Formula & Symmetry & System & Method & Remark & Result & lab value \\
\hline
delta′-niobium mononitride & - & - & PET-OMAD-S (machine-learned potential) & - & single-crystal elastic constant C44 187.5 GPa; ν$_{H}$ 0.256; aggregate compressional wave velocity V$_{P}$ 7.846 km/s; transverse sound velocity v$_{t}$ of the polycrystalline aggregate 4.494 km/s; elastic-constant Debye temperature T$_{D}$ 679.9 K & NbN (hexagonal epsilon-NbN, P63/mmc): Poisson's ratio = 0.272 (ceramic, 300 K, ultrasonic interferometry), longitudinal speed of sound = 8.77 km/s (ceramic, 300 K, ultrasonic interferometry), transverse speed of sound = 4.91 km/s (ceramic, 300 K, ultrasonic interferometry); NbN (phase not stated): Debye temperature = 309 K \\
InHgO & P4/mmm, tetragonal & - & LDA & - & single-crystal elastic constant C44 -6.62 GPa & - \\
Mg$_{2}$CdZn$_{3}$S$_{6}$ & P3m1, trigonal & - & MACE-MPA-0 (machine-learned potential) & - & single-crystal elastic constant C44 19.84 GPa & - \\
MgGeCSe & R3m, rhombohedral & - & MACE-MPA-0 (machine-learned potential) & - & single-crystal elastic constant C44 2.57 GPa; ν$_{H}$ 0.390 & - \\
Ge$_{3}$SiC & R3m, rhombohedral & - & GFN1-xTB (tight binding) & - & single-crystal elastic constant C44 35.66 GPa; ν$_{H}$ 0.361; empirical Vickers hardness estimate 3.952 GPa; aggregate compressional wave velocity V$_{P}$ 5.218 km/s; transverse sound velocity v$_{t}$ of the polycrystalline aggregate 2.436 km/s; elastic-constant Debye temperature T$_{D}$ 303.8 K & - \\
HgZnSTe & R3m, rhombohedral & - & MACE-MPA-0 (machine-learned potential) & - & single-crystal elastic constant C44 12.05 GPa; ν$_{H}$ 0.355; aggregate compressional wave velocity V$_{P}$ 2.926 km/s; transverse sound velocity v$_{t}$ of the polycrystalline aggregate 1.389 km/s; elastic-constant Debye temperature T$_{D}$ 152.7 K & - \\
B$_{13}$Ge$_{2}$ & R$\bar{3}$m, rhombohedral & - & PET-OMAD-S (machine-learned potential) & - & single-crystal elastic constant C44 73.13 GPa; ν$_{H}$ 0.237; aggregate compressional wave velocity V$_{P}$ 8.687 km/s; transverse sound velocity v$_{t}$ of the polycrystalline aggregate 5.097 km/s; elastic-constant Debye temperature T$_{D}$ 799.1 K & - \\
NdMo$_{6}$Te$_{8}$ & R$\bar{3}$, rhombohedral & - & PET-OMat-S (machine-learned potential) & - & single-crystal elastic constant C44 33.68 GPa & - \\
Cu3Pd3Sb2 & I-4m2 & - & MACE-MPA-0 (machine-learned potential) & - & single-crystal elastic constant C44 38.91 GPa & - \\
Sr$_{2}$FePtO$_{6}$ & P4/mmm, tetragonal & - & PET-OMat-S (machine-learned potential) & - & single-crystal elastic constant C44 68.00 GPa & - \\
TaNb$_{5}$N$_{6}$ & P$\bar{6}$m2, hexagonal & - & MACE-MPA-0 (machine-learned potential) & - & single-crystal elastic constant C44 173.6 GPa & - \\
CsKCdSe2 & P-4m2 & - & MACE-MPA-0 (machine-learned potential) & - & single-crystal elastic constant C44 6.13 GPa; ν$_{H}$ 0.315; aggregate compressional wave velocity V$_{P}$ 2.900 km/s; transverse sound velocity v$_{t}$ of the polycrystalline aggregate 1.508 km/s; elastic-constant Debye temperature T$_{D}$ 149.7 K & - \\
ordered Ga$_{0.5}$Al$_{0.5}$As & P3m1, trigonal & - & GFN1-xTB (tight binding) & - & single-crystal elastic constant C44 23.84 GPa; ν$_{H}$ 0.293; empirical Vickers hardness estimate 4.442 GPa; aggregate compressional wave velocity V$_{P}$ 4.735 km/s; transverse sound velocity v$_{t}$ of the polycrystalline aggregate 2.560 km/s; elastic-constant Debye temperature T$_{D}$ 300.0 K & - \\
Rb$_{2}$Na$_{2}$PBr & P4mm, tetragonal & - & PET-MAD-S 1.6 (machine-learned potential) & - & single-crystal elastic constant C44 7.24 GPa; ν$_{H}$ 0.268; aggregate compressional wave velocity V$_{P}$ 3.241 km/s; transverse sound velocity v$_{t}$ of the polycrystalline aggregate 1.826 km/s; elastic-constant Debye temperature T$_{D}$ 188.8 K & - \\
Ru & Fm-3m & - & PBEsol & - & single-crystal elastic constant C44 266.2 GPa; ν$_{H}$ 0.255; aggregate compressional wave velocity V$_{P}$ 6.962 km/s; transverse sound velocity v$_{t}$ of the polycrystalline aggregate 3.990 km/s; elastic-constant Debye temperature T$_{D}$ 556.1 K & Ru (A3, P63/mmc): Debye temperature = 580 K; Ru (P63/mmc): longitudinal speed of sound = 6530 m/s; Ru (hcp, P63/mmc): Poisson's ratio = 0.25, transverse speed of sound = 3740 m/s \\
Ni$_{3}$Pd & Pm$\bar{3}$m, cubic & with the lattice vectors of PdPt$_{3}$ & PBEsol & - & single-crystal elastic constant C44 42.50 GPa; highest spin moment of any atom 0.794 μ_B; ν$_{H}$ 0.159; aggregate compressional wave velocity V$_{P}$ 3.329 km/s; transverse sound velocity v$_{t}$ of the polycrystalline aggregate 2.119 km/s; elastic-constant Debye temperature T$_{D}$ 282.1 K & - \\
Ti$_{4}$Nb$_{2}$CN$_{5}$ & P$\bar{3}$m1, trigonal & - & MACE-MPA-0 (machine-learned potential) & - & single-crystal elastic constant C44 153.7 GPa; ν$_{H}$ 0.237; aggregate compressional wave velocity V$_{P}$ 9.120 km/s; transverse sound velocity v$_{t}$ of the polycrystalline aggregate 5.354 km/s; elastic-constant Debye temperature T$_{D}$ 819.2 K & - \\
Eu3CdO4 & Pm-3m & - & PBE & - & single-crystal elastic constant C44 44.54 GPa; highest spin moment of any atom 6.537 μ_B; ν$_{H}$ 0.281; aggregate compressional wave velocity V$_{P}$ 4.418 km/s; transverse sound velocity v$_{t}$ of the polycrystalline aggregate 2.440 km/s; elastic-constant Debye temperature T$_{D}$ 321.2 K & - \\
Ag$_{2}$Co$_{3}$Tm & No. 191 & - & PET-OMat-S (machine-learned potential) & - & single-crystal elastic constant C44 42.68 GPa & - \\
rock-salt SnAs & Fm-3m & - & LDA & - & single-crystal elastic constant C44 29.17 GPa & - \\
fluorite-type cobalt disilicide & Fm$\bar{3}$m, cubic & - & PBE & - & single-crystal elastic constant C44 83.35 GPa & C44 = 84 GPa (single crystal, 298 K, ultrasonic) \\
Co$_{3}$Ru$_{2}$Si$_{10}$ & I4/mmm, tetragonal & - & PET-OMat-S (machine-learned potential) & - & single-crystal elastic constant C44 77.64 GPa; ν$_{H}$ 0.350; aggregate compressional wave velocity V$_{P}$ 6.549 km/s; transverse sound velocity v$_{t}$ of the polycrystalline aggregate 3.147 km/s; elastic-constant Debye temperature T$_{D}$ 438.9 K & - \\
Ba$_{2}$TiSnO$_{6}$ & P4/mmm, tetragonal & with the lattice vectors of Sr$_{2}$TiSnO$_{6}$ & MACE-MPA-0 (machine-learned potential) & - & single-crystal elastic constant C44 110.0 GPa & - \\
TaW & Pm$\bar{3}$m, cubic & - & PBEsol & - & single-crystal elastic constant C44 71.33 GPa; ν$_{H}$ 0.363; aggregate compressional wave velocity V$_{P}$ 4.504 km/s; transverse sound velocity v$_{t}$ of the polycrystalline aggregate 2.087 km/s; elastic-constant Debye temperature T$_{D}$ 274.8 K & - \\
CaY$_{6}$Li & P$\bar{6}$m2, hexagonal & - & PET-MAD-S 1.6 (machine-learned potential) & - & single-crystal elastic constant C44 11.89 GPa & - \\
HfNiGe & F$\bar{4}$3m, cubic & - & PBEsol & - & single-crystal elastic constant C44 92.68 GPa; ν$_{H}$ 0.262; aggregate compressional wave velocity V$_{P}$ 5.145 km/s; transverse sound velocity v$_{t}$ of the polycrystalline aggregate 2.922 km/s; elastic-constant Debye temperature T$_{D}$ 381.9 K & - \\
rock-salt yttrium monobismuthide & - & - & AM05 & - & single-crystal elastic constant C44 20.99 GPa; ν$_{H}$ 0.265; aggregate compressional wave velocity V$_{P}$ 3.624 km/s; transverse sound velocity v$_{t}$ of the polycrystalline aggregate 2.048 km/s; elastic-constant Debye temperature T$_{D}$ 217.1 K & - \\
PbSnNCl & R3m, rhombohedral & - & PET-MAD-S 1.6 (machine-learned potential) & - & single-crystal elastic constant C44 14.23 GPa; ν$_{H}$ 0.320; aggregate compressional wave velocity V$_{P}$ 2.725 km/s; transverse sound velocity v$_{t}$ of the polycrystalline aggregate 1.403 km/s; elastic-constant Debye temperature T$_{D}$ 165.6 K & - \\
Ta$_{2}$Nb$_{2}$CN$_{3}$ & P3m1, trigonal & - & PET-OMat-S (machine-learned potential) & - & single-crystal elastic constant C44 149.5 GPa & - \\
PbNaO$_{2}$ & P4/mmm, tetragonal & - & SevenNet-0 (machine-learned potential) & - & single-crystal elastic constant C44 47.08 GPa; ν$_{H}$ 0.247; aggregate compressional wave velocity V$_{P}$ 4.309 km/s; transverse sound velocity v$_{t}$ of the polycrystalline aggregate 2.498 km/s; elastic-constant Debye temperature T$_{D}$ 341.1 K & - \\
Sr$_{2}$SnMnO$_{6}$ & P4/mmm, tetragonal & - & PET-OMat-S (machine-learned potential) & not the ground state & single-crystal elastic constant C44 83.66 GPa & - \\
Li$_{3}$Hg & Pm$\bar{3}$m, cubic & - & PBEsol & - & single-crystal elastic constant C44 22.47 GPa; ν$_{H}$ 0.284; aggregate compressional wave velocity V$_{P}$ 2.905 km/s; transverse sound velocity v$_{t}$ of the polycrystalline aggregate 1.595 km/s; elastic-constant Debye temperature T$_{D}$ 205.6 K & - \\